Task: estimate the HSE06 hybrid DFT result for intermetallic Ta2WIr (space group Fm-3m, no. 225).
Answer: formation energy -0.4 eV per atom

Task: estimate the PET-OMat-S (machine-learned potential) result for ordered Sr0.5Ca1.5Zn (space group P4mm, no. 99).
Answer: volume 32 Å³ per atom

Task: estimate the r²SCAN+D4 result for CuSeO3 (space group P-1, no. 2) (remark: not the ground state).
Answer: volume 14 Å³ per atom
Experimentally, CuSeO3 (P21/c) has a volume of 13.36 Å³/atom (diffraction).

Task: estimate the GGA-PBEsol result for TlCu4S3 (space group P4/mmm).
Answer: density 6.880 g/cm³, mean distance to the nearest neighbour 2.422 Å, lattice constant a 3.795 Å, lattice constant c 9.298 Å and mean distance from the Tl site to its 20 nearest neighbours 3.550 Å
In the lab, it shows a = 3.864 Å (4 K, neutron powder diffraction).

Q: What does BLYP give for CdSiP2 (space group I-42d)?
A: The volume is 23 Å³ per atom.

Q: What does GGA-PBEsol give for ScRh3C (space group Pm-3m) (remark: without LO-TO splitting)?
A: The highest zone-center phonon is 452 cm⁻¹.

Q: What does HLE16 give for ordered NaCaAs0.25P0.75 (space group P-43m, no. 215)?
A: The electron effective mass is 1.59 electron masses.

Q: What does HISS give for intermetallic TaW3Ru2 (space group Cmmm, no. 65)?
A: The calculated band gap is 0.0 eV.

Task: estimate the HSE06 hybrid DFT result for Zr2Si (zirconium silicide) (space group I4/mcm, no. 140).
Answer: formation energy -0.9 eV per atom
Measurements on it find a formation enthalpy of -210 kJ/mol (298 K).

Q: What does G0W0+BSE give for Na2ZnCl4 (sodium zinc chloride) (space group Cmmm, no. 65)?
A: The binding energy of the lowest direct exciton is 1.583 eV, the energy of the lowest bright exciton is 6.379 eV and the refractive index at 589 nm with excitons is 1.664.

Task: estimate the r²SCANh result for Cr2S3Se (space group P3m1).
Answer: calculated smallest direct gap 0.999 eV

Task: estimate the GGA-PBEsol result for ordered Cu2HgSi0.5Ge0.5S4 (space group Pm, no. 6) (under uniaxial strain of +1% in the [100] direction, other dimensions fixed).
Answer: energy relative to the unstrained cell 0.906 meV/atom and uniaxial stress, positive in tension 1.510 GPa

Task: estimate the r2SCAN meta-GGA result for Ga2AlP2As (space group Imm2, no. 44) (biaxially strained by +2% in the (010) plane).
Answer: calculated band gap 1.7 eV

Task: estimate the r2SCAN meta-GGA result for InGa5PSb5 (space group Pmm2).
Answer: lowest optical phonon at the zone centre (negative if imaginary) 36.62 cm⁻¹, mean lattice thermal conductivity at 300 K 11.41 W/(m K) and mean lattice thermal conductivity at 300 K with a single isotope of each element 11.56 W/(m K)

Task: estimate the GGA-PBEsol result for LiSrP (lithium strontium phosphide) (space group P-6m2, no. 187) (biaxially strained by -1.2% in the (11-20) plane).
Answer: lowest optical phonon at the zone centre (negative if imaginary) 135.6 cm⁻¹

Task: estimate the GGA-PBEsol result for Cd2OSe (space group Pnma, no. 62).
Answer: lowest optical phonon at the zone centre (negative if imaginary) 29.51 cm⁻¹

Task: estimate the GGA-PBEsol result for Sr6SbAs2Br3 (space group C2/m, no. 12) (remark: doubtful).
Answer: electron effective mass 0.23 electron masses

Task: estimate the r2SCAN meta-GGA result for B2 VRu (space group Pm-3m, no. 221).
Answer: density of states within about 0.4 eV of the Fermi level 1.552 states/eV per atom

Task: estimate the r2SCAN meta-GGA result for BaPb2F6 (barium lead fluoride) (space group Immm, no. 71) (under 10 GPa) (remark: without LO-TO splitting).
Answer: highest zone-center phonon 363 cm⁻¹

Task: estimate the HSE06 hybrid DFT result for Pt2B (platinum boride) (space group P63/mmc, no. 194).
Answer: calculated band gap 0.0 eV

Q: What does HSE06 hybrid DFT give for intermetallic Cr4Pd (space group Fmmm, no. 69)?
A: The density of states within about 0.4 eV of the Fermi level is 0.655 states/eV per atom.

Task: estimate the GGA-PBEsol result for LaPdGaZn (space group R3m).
Answer: phonon-limited resistivity at 300 K 57 μΩ cm

Q: What does PET-MAD-S 1.6 (machine-learned potential) give for LuGaO3 (lutetium gallium oxide) (space group R32, no. 155)?
A: The bulk modulus is 185 GPa.

Task: estimate the GGA-PBEsol result for intermetallic YPt4CuGa2 (space group P4/mmm, no. 123).
Answer: formation energy -0.6 eV per atom